Crystal; Symmetry; System; lab value; Theory; Remark; Result
Zr2CS MAX phase; P63/mmc; P substituting for C, 1 in 8; -; DFT (PBE); -; density of states N(E) averaged over approximately EF ± 0.4 eV 0.264 states/eV per atom
Si3As4; P-43m; neutral arsenic antisite on the silicon site (As_Si), 28-atom cell, Si-rich growth conditions; -; DFT-LDA; -; formation enthalpy 0.71 eV
cubic GaN; -; -; band gap 3.28 eV (zincblende, 0 K); HSE06@PBE; -; calculated bandgap energy 2.75 eV
MoSTe; P-3m1; two-dimensional crystal, 1 layer thick; -; PBE+D3(BJ); -; formation enthalpy -0.47 eV atom⁻¹
Ni3Al4; C2/m; (001) face, film thickness 9.1 Å; -; DFT (PBE); -; "⟨dNN⟩ 2.399 Å; z_max − z_min of the slab's atomic positions 7.494 Å; closest atom–atom distance 2.360 Å"
PbSnSe2; R-3m; neutral Li interstitial, 28-atom cell; -; DFT-LDA; -; greatest distance moved by any host atom 0.270 Å
monoclinic MoTe2; -; -; a = 6.328, b = 3.475, c = 13.861 Å (1T' monoclinic, single crystal, synchrotron XRD, on the paper's own axes), density 7.67 g/cm³ (β, monoclinic); r²SCAN+D3(BJ); -; "unit-cell edge length a 6.329 Å; lattice constant b 3.500 Å; unit-cell parameter c 13.91 Å; density 7.578 g/cm3; ⟨dNN⟩ 2.733 Å; conventional unit cell angle β 92.95 °"
ordered Mg0.5Zn0.5O; P3m1; -; -; PBE+D3; doubtful: it includes the strain energy of another functional's geometry; formation enthalpy -2.05 eV atom⁻¹
MnVP2; Pmn21; (010) face, film thickness 10.6 Å; -; DFT (PBEsol); doubtful; specific surface energy 2.71 J/m^2
SrCu2As2; I4/mmm; neutral arsenic antisite on the copper site (As_Cu), 25-atom simulation cell; -; DFT (PBEsol); -; density of states N(E) averaged over approximately EF ± 0.4 eV 0.326 states/eV per atom
FeCo4; C2/m; (001) face, film thickness 10.5 Å; -; PET-OMat-S (machine-learned potential); -; specific surface energy 2.56 J/m^2
Sr2OS; R-3m; (11-20) face, film thickness 4.0 Å; -; HSE06@PBE; -; VBM depth below vacuum 4.98 eV
anti-CdCl2-type Cs2O; R-3m; (11-20) face, film thickness 10.3 Å; Cs2O (R-3m): electron affinity 0.6 eV; DFT (PBE); -; conduction band minimum below the vacuum level 1.44 eV
Ge2Bi2Te5; Cm; -; -; PET-OMAD-S (machine-learned potential); -; average volume per atom 31.3 A^3/atom
Nb2CS2; R-3m; two-dimensional crystal, 2-layer slab; -; PBE+D3(BJ); -; workfunction 5.55 eV
CoNiB2; Amm2; -; -; DFT (PBEsol); -; "unit-cell edge length a 2.976 Å; lattice constant b 2.871 Å; unit-cell parameter c 7.217 Å; density 7.502 g/cm3; ⟨dNN⟩ 1.932 Å; closest atom–atom distance 1.807 Å"
InGaAl2P4; R3m; -; -; PBE+D3(BJ); -; elastic tensor component C44 37.58 GPa
Si2CGe; P3m1; (11-20) face, film thickness 7.0 Å; -; DFT (PBE); -; "⟨dNN⟩ 2.059 Å; z_max − z_min of the slab's atomic positions 7.068 Å; closest atom–atom distance 1.784 Å"
CoNiB; Ima2; (010) surface, 4.9 Å film; -; DFT (PBEsol); -; "density of states N(E) averaged over approximately EF ± 0.2 eV 1.047 states/eV per atom; spin polarisation near the Fermi level -35.25 %; maximum spin magnetic moment on a single atom 1.067 μB"
Al2NP; P-4m2; (100) face, film thickness 5.3 Å; -; PBEsol+D3; -; conduction band minimum below the vacuum level 4.44 eV
α-GeTe; R3m; (11-20) surface, 16.9 Å film; GeTe (R3m): electron affinity 4.2 eV (2e+20 carriers per cm³, from Al-Al2O3-GeTe junction, tunnelling); DFT (PBEsol); -; conduction band minimum below the vacuum level 4.13 eV
ScGa3Al2N6; Cm; -; -; DFT (r2SCAN); -; "unit-cell edge length a 11.70 Å; lattice constant b 3.212 Å; unit-cell parameter c 7.620 Å; density 4.691 g/cm3; ⟨dNN⟩ 1.927 Å; conventional unit cell angle β 104.2 °"
Ge4Si3C; P3m1; (11-20) face, film thickness 9.5 Å; -; PBE+rVV10L; -; conduction band minimum below the vacuum level 4.49 eV
Rb2NiF6; Fm-3m; (110) face, film thickness 8.9 Å; -; DFT (PBEsol); -; "⟨dNN⟩ 2.033 Å; z_max − z_min of the slab's atomic positions 8.305 Å; closest atom–atom distance 1.779 Å"
HfTe2; P-3m1; sheet, 1 layer; -; rev-vdW-DF2; -; calculated bandgap energy 0.00 eV
rock-salt SrS; -; -; volume 27.27 Å³/atom (diffraction); DFT (r2SCAN); -; average volume per atom 27.6 A^3/atom
ordered Ge0.25Si0.75; Amm2; aluminum substituting for germanium (Al_Ge), doped at 1 in 8, biaxially strained by +0.75% in the (11-20) plane; -; GFN1-xTB (tight binding); -; calculated E_gap (HOMO-LUMO) 0.000 eV
CuInO2; R3m; (11-20) face, film thickness 5.2 Å; -; DFT (PBE); doubtful: the gap is so narrow that the bands may be crossed or inverted; calculated Eg^dir 0.074 eV
CaAu2Cd; -; (110) film, about 7 Å thick, with In for the outermost Ca; -; optB86b-vdW; -; workfunction 4.56 eV
rock-salt MgS; -; neutral sulfur self-interstitial (S_i), 32-atom simulation cell; -; HSE03; -; "calculated max. energy gap near EF 3.266 eV; calculated E_gap (HOMO-LUMO) 3.266 eV"
Ge3STe2; Cm; -; -; AM05; -; calculated bandgap energy 0.43 eV
sodalite-type MgO; -; (001) face, film thickness 6.6 Å; MgO (Fm-3m): surface energy 1.2 J/m² ((001) face, extrapolated to 0 K, cleavage or contact angle); DFT (PBE); -; specific surface energy 2.19 J/m^2